Computed values

| crystal | space group | case | method | remark | result | experiment |
|---|---|---|---|---|---|---|
| Ta₂SrBaO₆ | #38 | - | PBEsol | - | ρ 8.554 g/cm³; mean NN distance 2.163 Å; length of lattice vector a 7.717 Å; unit-cell edge length b 3.159 Å; lattice parameter c 10.88 Å; mean bond length between the Ta site and its 6 nearest neighbours 2.064 Å | - |
| Nb₃Ta₂C₅ | #166 | - | r²SCAN | - | ρ 10.39 g/cm³; mean NN distance 2.231 Å; length of lattice vector a 3.164 Å; lattice parameter c 38.75 Å; mean bond length between the C site and its 6 nearest neighbours 2.237 Å | - |
| W3MoSe8 | P-6m2 | - | GFN1-xTB (tight binding) | - | theoretical bandgap 1.10 eV | - |
| NbTaAg₂O₆ | #146 | +2% (0001) biaxial strain | PBE | - | theoretical minimum direct energy gap 2.171 eV | - |
| Co₆FeMn | #225 | - | PBEsol | doubtful: it includes the strain energy of another functional's geometry | heat of formation 0.08 eV per atom | - |
| BN (boron nitride) | #42 | uniaxial strain ε = -2% along [010] | vdW-DF-cx | - | average volume per atom 8.5 Å³/atom | unstrained BN (F-43m): volume = 5.91 Å³/atom (diffraction) |
| TaZrPb₂O₆ | #123 | pressure: 12 GPa | LAK | - | mean density of states in a window of roughly ±0.2 eV centred on E_F 0.429 states/eV per atom | - |
| TiReSe3Te | P3m1 | at 6 GPa | LDA | - | mean density of states in a window of roughly ±0.2 eV centred on E_F 0.777 states/eV per atom | - |